Calculated properties

According to PBEsol0, trigonal scandium indium aluminum nitride (ScIn$_2$AlN$_4$) (space group #156) has a theoretical E$_{gap}$ of 2.59 eV.
At the r2SCAN+rVV10 level, cubic ordered Al$_{0.5}$In$_{0.5}$ (space group #227) shows a theoretical E$_{gap}$ of 0.00 eV.
According to HSE06, 10H-zinc monosulfide (space group #186) (started as P63mc) has a theoretical E$_{gap}$ of 3.41 eV. In experiments on ZnS (sphalerite, F-43m), the band gap is 3.6 eV (at Γ).
At the GW (G0W0 from PBEsol) level, cubic vanadium cobalt silicide (VCoSi) (space group #216) (-3% biaxial strain in the (001) plane, other dimensions held) shows a theoretical E$_{gap}$ of 0.74 eV.
At the PBEsol level, cubic thallium sodium titanium fluoride (TlNaTiF$_6$) (space group #216) shows a theoretical E$_{gap}$ of 3.82 eV.
At the LDA level, trigonal iridium platinum oxide (IrPtO$_4$) (space group #164) (-1.6% biaxial strain in the (0001) plane) shows a theoretical E$_{gap}$ of 0.00 eV.
According to r2SCANh, 51R-carborundum (space group #160) (+1.5% uniaxial strain along [0001], other dimensions held) has a theoretical E$_{gap}$ of 2.90 eV. As measured, unstrained SiC (6H, P63mc) has a band gap of 2.9 eV.
At the B3LYP level, tetragonal ordered Hf$_{0.5}$Zr$_{0.5}$O$_2$ (space group #115) (-1.5% uniaxial strain along [001], other dimensions held) shows a theoretical E$_{gap}$ of 6.12 eV.
According to PBEsol, rhombohedral copper bismuth sulfide (CuBiS$_3$) (space group #167) (at 6 GPa) has a theoretical E$_{gap}$ of 0.00 eV.
At the HSE06@PBE level, CdAl2GeO6 (space group R3) shows a theoretical E$_{gap}$ of 4.19 eV.
At the PBE level, trigonal tantalum tungsten molybdenum nitride (TaWMoN$_3$) (space group #156) (+1% biaxial strain in the (0001) plane) shows a theoretical E$_{gap}$ of 0.00 eV.
According to LAK, rhombohedral chromium iron silicide (Cr$_3$FeSi$_4$) (space group #146) has a theoretical E$_{gap}$ of 0.00 eV.
At the PW91 level, willemite-II trisilicon tetranitride (-1.5% biaxial strain in the (001) plane) shows a theoretical E$_{gap}$ of 4.06 eV. Experimentally, unstrained Si3N4 (amorphous) has a band gap of 5.0 eV (stoichiometric).
According to r²SCAN, MgO (space group Fm-3m) (-1.6% biaxial strain in the (001) plane) has a theoretical E$_{gap}$ of 5.46 eV. In the lab, unstrained MgO (magnesia, Fm-3m) shows a band gap of 7.8 eV.
According to SCAN, HfZr2TiN4 (space group Pmm2) (-2% biaxial strain in the (001) plane) has a theoretical E$_{gap}$ of 0.00 eV.
According to PBE, tetragonal potassium lanthanum hafnium oxide (KLaHf$_2$O$_6$) (space group #121) has a theoretical E$_{gap}$ of 3.98 eV.
At the HSE06@PBE level, tetragonal lutetium orthoniobate (space group #115) (at 4 GPa) shows a theoretical E$_{gap}$ of 3.91 eV.
At the HSE06 level, cubic K$_2$TaAsO$_6$ (space group #225) shows a theoretical E$_{gap}$ of 3.68 eV.
At the PBE level, monoclinic GePb$_5$C$_5$Sn (space group #8) (+3% biaxial strain in the (001) plane, other dimensions held) shows a theoretical E$_{gap}$ of 0.00 eV.
At the HSE06 level, zinc-blende cadmium(II) telluride shows a theoretical E$_{gap}$ of 1.18 eV. In experiments on it, the band gap is 1.5 eV (bulk).
According to PBE, tetragonal scandium orthotantalate (space group #115) (at 4 GPa) has a theoretical E$_{gap}$ of 2.62 eV.
According to LDA, α-lithium aluminium oxide (+0.8% uniaxial strain along [1-100]) has a theoretical E$_{gap}$ of 5.97 eV.
According to SCAN, Ag2CoSnS4 (space group Fmm2) has a theoretical E$_{gap}$ of 0.29 eV.
According to PBE+D3(BJ), ScTaSe2Te2 (space group P3m1) (+1% uniaxial strain along [11-20]) has a theoretical E$_{gap}$ of 0.00 eV.
According to RPBE, trigonal tantalum niobium nitride (TaNbN) (space group #156) (+1% uniaxial strain along [0001], other dimensions held) has a theoretical E$_{gap}$ of 0.00 eV.
According to RPBE, TlTcO4 (space group I41/a) has a theoretical E$_{gap}$ of 2.25 eV.
According to PBE+D3, beta-plumbous oxide (space group #57) has a theoretical E$_{gap}$ of 1.92 eV. Experiment gives it a band gap of 2.8 eV (massicot).
At the HSE06@PBE level, monoclinic Ge$_5$O$_6$ (space group #14) shows a theoretical E$_{gap}$ of 2.97 eV.
According to PBEsol, orthorhombic ordered Sn$_{0.5}$Ge$_{0.5}$ (space group #44) (+2.4% uniaxial strain along [010]) has a theoretical E$_{gap}$ of 0.00 eV.
At the HSEsol level, cubic sodium monoxide (space group #224) shows a theoretical E$_{gap}$ of 1.80 eV.
According to PBEsol, monoclinic lead(II) selenate (space group #15) has a theoretical E$_{gap}$ of 3.30 eV. Experiment gives PbSeO4 (P21/c) a band gap of 4.3 eV (powder, diffuse reflectance).
At the r²SCAN level, Al2LuO6Y (space group P-3m1) (+2.4% uniaxial strain along [0001]) shows a theoretical E$_{gap}$ of 4.26 eV.